When rutile MgF2 (P42/mnm) is calculated with GW (G₀W₀@LDA), the theoretical smallest direct gap is 11.69 eV. Experiment gives it a band gap of 12.4 eV (reflectance).

When TiTa₂Al (P4/mmm, no. 123) is calculated with PBEsol, the resistivity times mean free path, ρλ (in the basal plane) is 8.926 10⁻¹⁶ Ω m² and the resistivity times mean free path, ρλ (along c) is 7.282 10⁻¹⁶ Ω m².

When GaBAs₂ (P4̄m2, no. 115) is calculated with PBEsol, the elastic Debye temperature is 446.0 K.

When Rb₂PtTe₂ (Immm, no. 71) is calculated with PBEsol (remark: without LO-TO splitting), the highest zone-center phonon frequency is 184 cm⁻¹.